We ran LDA on trigonal Cd$_{6}$S$_{3}$SeTe$_{2}$ [P3m1] and found that its cell volume per atom is 27.8 Å^3/atom.

We ran PBEsol on MgLa2GaN [P4/mmm] and found that its cell volume per atom is 22.0 Å^3/atom.

When ScIn2AlN4 [Cmmm] (-2% uniaxial strain along [001]) is calculated with r²SCAN, the cell volume per atom is 11.2 Å^3/atom.

We ran PET-OMAD-S (machine-learned potential) on rhombohedral Al$_{2}$O$_{3}$ [R$\bar{3}$] and found that its cell volume per atom is 9.0 Å^3/atom. Experiment gives Al2O3 (R-3c) a volume of 8.49 Å³/atom (diffraction).

When chalcopyrite MgGeAs$_{2}$ is calculated with PBEsol, the cell volume per atom is 24.6 Å^3/atom.

When orthorhombic LaTaO$_{4}$ [Cmc2$_{1}$] (uniaxially strained by -1% along [010]) is calculated with r²SCAN, the cell volume per atom is 13.6 Å^3/atom. Experiment gives unstrained LaTaO4 (Cmc21) a volume of 13.72 Å³/atom (diffraction).

When monoclinic InGa$_{3}$AlAs$_{2}$Sb$_{3}$ [Cm] is calculated with HSE06, the cell volume per atom is 27.5 Å^3/atom.

We ran WC on antiperovskite Li$_{3}$OBr and found that its cell volume per atom is 12.6 Å^3/atom. When it is measured, the volume is 13.35 Å³/atom (diffraction).

When orthorhombic Cd$_{4}$ZnTe$_{5}$ [Imm2] is calculated with PET-MAD-S 1.6 (machine-learned potential), the cell volume per atom is 33.8 Å^3/atom.

When trigonal Cd$_{2}$ZnTe$_{3}$ [P3m1] is calculated with HSE06, the cell volume per atom is 33.2 Å^3/atom.

We ran GAM on HgZnTe2 [I-42d] (at 4.5 GPa) and found that its cell volume per atom is 31.4 Å^3/atom.

We ran PBEsol on tetragonal Na$_{2}$HgSiS$_{4}$ [I$\bar{4}$2m] and found that its cell volume per atom is 24.0 Å^3/atom.

We ran PBEsol on trigonal Sr$_{2}$CaO$_{3}$ [P$\bar{3}$m1] and found that its cell volume per atom is 15.8 Å^3/atom.

We ran r²SCAN on hexagonal LiNbO$_{2}$ [P6$_{3}$/mmc] (uniaxially strained by +2% along [11$\bar{2}$0]) and found that its cell volume per atom is 9.6 Å^3/atom. As measured, unstrained LiNbO2 (P63/mmc) has a volume of 9.66 Å³/atom (diffraction).

When grumiplucite (HgBi$_{2}$S$_{4}$) is calculated with HSE06, the cell volume per atom is 26.5 Å^3/atom. When it is measured, the volume is 25.32 Å³/atom (diffraction).

When tetragonal ScZrInGa [P4mm] is calculated with PBEsol, the cell volume per atom is 19.7 Å^3/atom.

When Ga4NP2As [Cm] is calculated with r²SCAN, the cell volume per atom is 18.3 Å^3/atom.

When K2PbCl6 [P-3m1] is calculated with HSE06, the cell volume per atom is 31.7 Å^3/atom.

We ran PET-OMat-S (machine-learned potential) on tetragonal Ta$_{5}$NbSi$_{4}$ [P4/m] and found that its cell volume per atom is 15.9 Å^3/atom.

When chalcopyrite AgAlSe$_{2}$ is calculated with PBEsol, the cell volume per atom is 24.0 Å^3/atom. In experiments on AgAlSe2 (I-42d), the volume is 23.83 Å³/atom (diffraction).

We ran SevenNet-l3i5 (machine-learned potential) on triclinic ZnInGaSe$_{3}$Te [P1] and found that its cell volume per atom is 28.7 Å^3/atom.

We ran r²SCAN on CrNi5 [P4/mmm] and found that its cell volume per atom is 10.6 Å^3/atom.

We ran PET-OMAD-S (machine-learned potential) on glaserite-type Cs$_{3}$NaMo$_{2}$O$_{8}$ and found that its cell volume per atom is 20.0 Å^3/atom.

We ran r²SCAN on monoclinic Rb$_{2}$ZrCl$_{2}$Br$_{4}$ [C2/m] (uniaxially strained by -2% along [010]) and found that its cell volume per atom is 32.4 Å^3/atom.